formula  symmetry  case  measured  theory  remark  computed E_gap [eV]
Cd4CuGaO6  P2/m  -  -  WC  -  0.00
AgSe  Cccm  -  -  WC  -  0.00
ZrS2 (zirconium disulphide)  Fm-3m  -  ZrS2 (P-3m1): band gap 1.78 eV (single crystal, optical absorption)  r²SCAN  doubtful: the gap is so narrow that the bands may be crossed or inverted  0.14
Ag2CuO3  C2/c  +1.5% uniaxial strain along [100]  -  GGA-PBEsol  -  0.00
ZnO (zinc monoxide)  -  -  band gap 3.2 eV (wurtzite)  GW (G₀W₀@PBE)  -  2.04
Cd2FeClBr5  P3m1  -  -  HSE  -  0.00
Ta3Nb3V2N8  P3m1  -3% uniaxial strain along [11-20], other dimensions held  -  GGA-PBEsol  -  0.00
CsKGe2Br6  Pm  -  -  PBE0@PBE  -  4.70
Ba3SrNb2O9  P63/mmc  at 6 GPa  -  LAK  -  3.97
In3Ga3WO12  R3  -2% biaxial strain in the (0001) plane  -  HSE06@PBE  -  3.45
CsPbBr2Cl  P4/mmm  +1.6% biaxial strain in the (100) plane, other dimensions held  unstrained CsPbBr2Cl (phase not stated): band gap 2.57 eV (polycrystal)  PBEsol0  -  3.26
WMoSe4  P-6m2  +3.6% shear strain between [1-100] and [11-20]  Mo0.5W0.5Se2 (monolayer, P63/mmc): optical gap 1.63 eV (monolayer, 12 K, photoluminescence)  PBE0@PBE  -  1.85